{"compound": "Ga₂AlAsSb₂", "space_group": "Cmc2₁", "method": "PBEsol+D3(BJ)", "shear modulus (Hill average) [GPa]": 32.05, "Young's modulus (Hill average) [GPa]": 81.76, "Poisson's ratio (Hill average)": 0.275, "Vickers hardness (empirical estimate) [GPa]": 4.840}
{"compound": "vanadium disulfide", "space_group": "R-3m", "system": "nanosheet, 3 layers", "method": "PBE+D3(BJ)", "mean distance to the nearest neighbour [Å]": 2.332, "height between the outermost atoms [Å]": 14.64, "mean spacing of the layers [Å]": 5.837}
{"compound": "YTiSi(100) surface", "space_group": "P4/nmm", "system": "6.1 Å film", "method": "BLYP", "density of states within about 0.2 eV of the Fermi level [states/eV per atom]": 1.172, "spin polarisation near the Fermi level [%]": 5.10, "largest spin moment on one atom [μB]": 0.532}
{"compound": "Ag₃Sb", "space_group": "Pmmn", "system": "neutral Sb vacancy defect (Vac_Sb), 32-atom cell", "method": "DFT-PBE", "density of states within about 0.4 eV of the Fermi level [states/eV per atom]": 0.277}
{"compound": "carbon dioxide", "space_group": "P3₁21", "system": "Al on the C site (Al_C), 1 in 18", "method": "DFT-PBEsol", "net spin moment of the cell [μB]": 0.996, "largest spin moment on one atom [μB]": 0.053}
{"compound": "β-InGaO₃(100) surface", "system": "6.4 Å film", "method": "DFT-PBE", "remark": "doubtful: it includes the strain energy of another functional's geometry", "surface energy [J/m²]": 0.33}
{"compound": "PdAu₃", "system": "(111) thin film, about 9 Å thick, with Cu for the outermost Au", "method": "DFT-PBEsol", "mean distance to the nearest neighbour [Å]": 2.623, "height between the outermost atoms [Å]": 6.748, "distance from a replaced site to the nearest atom of the rest of the film [Å]": 2.585}
{"compound": "MnFePtNi", "space_group": "P4mm", "method": "DFT-PBEsol", "lowest optical phonon at the zone centre (negative if imaginary) [cm⁻¹]": 107.5}
{"compound": "Sc₄InN₅(100) surface", "space_group": "C2/m", "system": "13.8 Å film", "method": "DFT-r2SCAN", "remark": "doubtful: the gap is so narrow that the bands may be crossed or inverted", "calculated smallest direct gap [eV]": 0.494}
{"compound": "Nb₂MoW₃", "space_group": "P3m1", "method": "SCAN", "density of states within about 0.4 eV of the Fermi level [states/eV per atom]": 0.482}
{"compound": "hafnium titanate", "space_group": "Pmn2₁", "system": "neutral Hf vacancy defect (Vac_Hf), 24-atom cell, from the pure elements", "method": "DFT-PBE", "formation energy [eV]": 16.69}
{"compound": "wurtzite zinc selenide", "system": "neutral Zn interstitial (Znᵢ), 36-atom cell, Se-rich", "method": "SevenNet-0 (machine-learned potential)", "formation energy [eV]": 2.93}
{"compound": "InGaAl₈As₁₀", "space_group": "P1", "system": "neutral As vacancy defect (Vac_As) (site 8 of 10), 40-atom cell", "method": "DFT-HSE06", "calculated gap between filled and empty levels [eV]": 0.000}
{"compound": "rock-salt ZrN", "space_group": "Fm-3m", "system": "(110) surface, 14.5 Å film", "method": "DFT-PBE", "remark": "doubtful: it includes the strain energy of another functional's geometry", "surface energy [J/m²]": 2.63}
{"compound": "Hf₂Zr₂CN₃", "space_group": "R3m", "system": "O on the N site (O_N) (next to 3 Hf and 3 Zr), 8.33% O", "method": "DFT-PBE", "density of states within about 0.4 eV of the Fermi level [states/eV per atom]": 0.283}
{"compound": "Li₆VPO₈", "space_group": "Pm", "method": "PET-OMat-S (machine-learned potential)", "transverse speed of sound in a polycrystal [km/s]": 3.985, "elastic Debye temperature [K]": 602.9}
{"compound": "Fe₃Co", "space_group": "Pmma", "method": "DFT-PBEsol", "lattice constant a [Å]": 3.958, "lattice constant b [Å]": 2.792, "lattice constant c [Å]": 7.941}
{"compound": "rock-salt TiC", "space_group": "Fm-3m", "system": "neutral Ti vacancy, 32-atom cell, Ti-rich", "method": "DFT-PBE", "formation energy [eV]": 8.66}
{"compound": "LiNaClBr", "space_group": "R3m", "system": "under -1.5% of biaxial strain in the (0001) plane", "method": "DFT-PBEsol", "calculated widest gap near the Fermi level [eV]": 4.178, "calculated gap between filled and empty levels [eV]": 4.178}
{"compound": "Sn2SiGeO8", "space_group": "Immm", "method": "B3LYP", "calculated band gap [eV]": 3.93}
{"compound": "aurostibite (gold diantimonide)", "method": "DFT-PBE", "density of states within about 0.4 eV of the Fermi level [states/eV per atom]": 0.441}
{"compound": "CeAlSi", "space_group": "I41md", "system": "(110) surface, 4.4 Å film", "method": "DFT-PBEsol", "largest spin moment on one atom [μB]": 0.766}
{"compound": "Rb₂SbCl₆", "space_group": "Fm-3m", "method": "r2SCAN+rVV10", "volume [Å³ per atom]": 28.2, "experiment": "volume 28.96 Å³/atom (293 K, diffraction)"}
{"compound": "Ti₂CTe₂", "space_group": "I4/mmm", "system": "nanosheet, 3 layers", "method": "rev-vdW-DF2", "density of states within about 0.2 eV of the Fermi level [states/eV per atom]": 0.807}
{"compound": "Ti₂Cu(100) surface", "space_group": "I4/mmm", "system": "5.8 Å film", "method": "DFT-PBEsol", "surface energy [J/m²]": 2.23}
{"compound": "rock-salt AgBr", "space_group": "Fm-3m", "system": "neutral Br vacancy, 32-atom cell", "method": "DFT-PBEsol", "mean outward shift of the defect site's first shell of neighbours [Å]": -0.843, "largest shift of a host atom [Å]": 0.843}
{"compound": "1T-titanium ditelluride", "system": "neutral H interstitial defect (Hᵢ), 27-atom cell", "method": "r2SCAN+D3(BJ)", "largest shift of a host atom [Å]": 0.322}
{"compound": "MoGeSi", "space_group": "Cmmm", "system": "(100) surface, 9.3 Å film", "method": "RPBE", "work function [eV]": 4.11}
{"compound": "TiTa₂NbO₈(010) surface", "space_group": "Imm2", "system": "3.4 Å film", "method": "DFT-r2SCAN", "density of states within about 0.2 eV of the Fermi level [states/eV per atom]": 0.364, "spin polarisation near the Fermi level [%]": 60.77}
{"compound": "YCl3", "space_group": "C2/m", "system": "sheet, 2 layers", "method": "DFT (LDA)", "electron affinity [eV]": 3.80}
{"compound": "WMoSe₃Te", "space_group": "Pmn2₁", "method": "PBE+D3(BJ)", "hole mass (harmonic mean over directions) [m_e]": 1.089}
{"compound": "B20 PtAl", "space_group": "P213", "system": "(001) surface, 4.9 Å film", "method": "DFT-PBE", "density of states within about 0.2 eV of the Fermi level [states/eV per atom]": 0.399}